First-principles data

LaSn6Ru3IrTe6 (R3)
functional: DFT-r2SCAN
calculated least direct gap: 0.31 eV

CH3NH3Na2InSi(BF4)2F6 (R3m)
functional: DFT-HSE06
calculated least direct gap: 6.12 eV

AlCsSi7Te12 (P1)
functional: DFT-PBEsol
calculated least direct gap: 1.73 eV
calculated band gap with spin-orbit coupling: 1.63 eV

B3BiC3LuPdSc (R3)
functional: DFT-HSE06
calculated least direct gap: 0.47 eV

beta-GaSe (P63/mmc)
functional: HSE06+D3
calculated least direct gap: 1.82 eV
calculated band gap with spin-orbit coupling: 1.73 eV
density: 5.21 g/cm³
energy above competing phases: -84 meV/atom
expt.: smallest direct gap 1.97 eV (powder, diffuse reflectance), band gap 1.94 eV (photoconductivity onset), density 5.03 g/cm³ (hexagonal)

Cu3GeO4 (P2/m)
functional: r2SCANh
calculated least direct gap: 2.14 eV
density: 6.24 g/cm³
energy above competing phases: 12 meV/atom

B2Be2O5 (P21)
functional: DFT-HSE06
calculated least direct gap: 10.41 eV

AuDySe3Sr (Pnma)
functional: DFT-HSE06
remark: 4f levels left out
calculated least direct gap: 1.99 eV

O11Ta2TiTl2W (C2/c)
functional: DFT-HSE06
calculated least direct gap: 2.44 eV

SrIrO4 (Cm)
functional: DFT-HSE06
calculated least direct gap: 2.07 eV

InK5Se4 (P21/c)
functional: DFT-HSE06
calculated least direct gap: 2.58 eV

α-germanium telluride (R3m)
functional: DFT-HSE06
calculated least direct gap: 1.09 eV

Li2Te2V (R-3m)
functional: HSE06+D3
calculated least direct gap: 2.54 eV
density: 5.13 g/cm³
energy above competing phases: 78 meV/atom

CuV2O6 (copper metavanadate) (P21/c)
functional: r2SCANh
calculated least direct gap: 2.16 eV
density: 4.87 g/cm³
energy above competing phases: 37 meV/atom

Ge2HN3 (P63/m)
functional: DFT-HSE06
calculated least direct gap: 3.40 eV

wurtzite beryllium telluride (P63mc)
functional: DFT-HSE06
calculated least direct gap: 3.56 eV
expt.: BeTe (zinc blende, F-43m): smallest direct gap 4.1 eV (300 K, optical reflection)

HfO4Sn2 (P42/mbc)
functional: DFT-HSE06
calculated least direct gap: 2.68 eV

Fe2MnO5 (C2/c)
functional: r2SCAN+U
calculated least direct gap: 1.38 eV

ReSeTe (F-43m)
functional: DFT-HSE06
calculated least direct gap: 1.12 eV

β′-lithium nickel phosphate
functional: r2SCAN+U
calculated least direct gap: 4.02 eV
expt.: LiNiPO4 (Pnma): optical gap 5.1 eV (powder, main absorption edge in diffuse reflectance)

CdIn2SnO6 (R3)
functional: DFT-HSE06
calculated least direct gap: 2.67 eV
density: 7.30 g/cm³

Cd2Au2O7 (Fd-3m)
functional: DFT-HSE06
calculated least direct gap: 1.33 eV
density: 9.16 g/cm³
energy above competing phases: 241 meV/atom

Ca2FeH6Pd (Fm-3m)
functional: DFT-HSE06
calculated least direct gap: 2.22 eV

B6GeLi (Cmce)
functional: DFT-HSE06
calculated least direct gap: 3.09 eV

ordered BeGe0.5Si0.5N2 (I-4)
functional: DFT-HSE06
calculated least direct gap: 4.83 eV
calculated band gap with spin-orbit coupling: 4.70 eV

GaGeN3Zn (P21)
functional: DFT-HSE06
calculated least direct gap: 2.92 eV
calculated band gap with spin-orbit coupling: 2.92 eV
expt.: GaGeN3Zn (alloy, P63mc): band gap 3.03 eV (diffuse reflectance)

Cu2GeNiO4 (C2/m)
functional: DFT-HSE06
calculated least direct gap: 2.51 eV
density: 6.14 g/cm³
energy above competing phases: -1 meV/atom

BiLiTe2 (Fd-3m)
functional: DFT-HSE06
calculated least direct gap: 2.03 eV

CsIn3Te4 (C2/c)
functional: DFT-HSE06
calculated least direct gap: 1.63 eV
calculated band gap with spin-orbit coupling: 1.51 eV

B6Ba6O18SrTh (R-3)
functional: PBE0
calculated least direct gap: 6.85 eV
calculated band gap with spin-orbit coupling: 6.74 eV
density: 5.05 g/cm³
energy above competing phases: 16 meV/atom

As4BeGaInSn (I-4)
functional: DFT-HSE06
calculated least direct gap: 1.20 eV

Hf2O16Ta2ZnZr3 (P1)
functional: DFT-HSE06
calculated least direct gap: 5.15 eV